Calculated properties

1. RhPt2Ga2 in P-3m1: AM05 volume 15.2 Å^3/atom
2. 4H-Ag in P63/mmc, +1.2% uniaxial strain along [11-20]: GFN1-xTB (tight binding) volume 19.0 Å^3/atom; vs experimental value: unstrained Ag (P63/mmc): volume = 18.04 Å³/atom (diffraction)